First-principles data

1. ZrSrSi2O7 (space group C2, #5): SevenNet-l3i5 (machine-learned potential) V/N 13 Å^3/atom [observed: ZrSrSi2O7 (P21/c): volume = 13.28 Å³/atom (295 K, diffraction)]
2. Pd4GeSi (space group P4/mmm): PBEsol+SOC (remark: doubtful) average DOS within approximately ±0.2 eV of the Fermi level 0.367 states/eV per atom
3. Al2BaSe4 (space group I4/m, #87), at the lattice parameters of BaFe2Se4: SCAN calculated bandgap 2.5 eV
4. GaInTe2 (space group I4/mcm, #140), -0.5% strain applied along the [100] axis: DFT-PBEsol c 6.684 Å, ρ_calc 6.422 g/cm³, average nearest-neighbor distance 2.827 Å, min. Ga–1NN distance 2.655 Å, longest Ga–neighbour distance in the first coordination sphere 2.655 Å, average Poisson strain 0.118 %
5. SnCuLa3Se7 (space group P6_3, #173): rSCAN calculated bandgap 1.7 eV
6. Cd3MgSeTeS2 (space group Amm2, #38): DFT-PBEsol (remark: doubtful) ε_s 10
7. Ca3Sr3GeO8 (space group C2/m, #12): r²SCAN+D3(BJ)-ATM (remark: doubtful) directional harmonic mean hole mass ⟨1/m_h*⟩⁻¹ 1.184 m_0
8. RuV2Ti (space group F-43m, #216), 9 GPa: N12 average DOS within approximately ±0.2 eV of the Fermi level 1.116 states/eV per atom, mean carrier speed at the Fermi energy 3.892 10⁵ m/s
9. SnHfO4 (space group P-42_1m, #113): DFT-HSE06 calculated minimum direct energy gap 4.415 eV
10. ScInGe2O7 (space group C2, #5): DFT-PBEsol wavenumber of the lowest-lying optical phonon at the Brillouin zone centre (negative if imaginary) 13.45 1/cm, average high-frequency dielectric constant 3.937, n_∞ (orientational average) 1.984
11. HgGeS (space group P3m1): DFT-PBEsol V/N 22 Å^3/atom
12. IrMn7 (space group I4/mmm, #139): DFT-PBEsol (remark: doubtful) ΔE_f -0.1 eV per atom
13. Y4MoAl3 (space group I4/mmm): DFT-HSE06 (remark: doubtful: it includes the strain energy of another functional's geometry) ΔE_f -0.3 eV per atom
14. AgIrTi4 (space group P4/mmm, #123): DFT-r2SCAN phonon-limited basal-plane resistivity at room temperature 22.31 μΩ·cm, phonon-induced electrical resistivity in the c direction at room temperature 43.38 μΩ·cm, λ_e-ph 0.263, 300 K electron mean free path 7.333 nm
15. SnPdBaSi2 (space group I4mm, #107), sheared by +1.5% between the [001] and [110] axes: DFT-HSE06 average DOS within approximately ±0.2 eV of the Fermi level 0.308 states/eV per atom, energy difference ΔE with respect to the unstrained lattice 0.756 meV atom⁻¹, shear stress τ 0.712 GPa
16. K2GaBiO4 (space group P2/m): vdW-DF3-opt2 incompressibility 89 GPa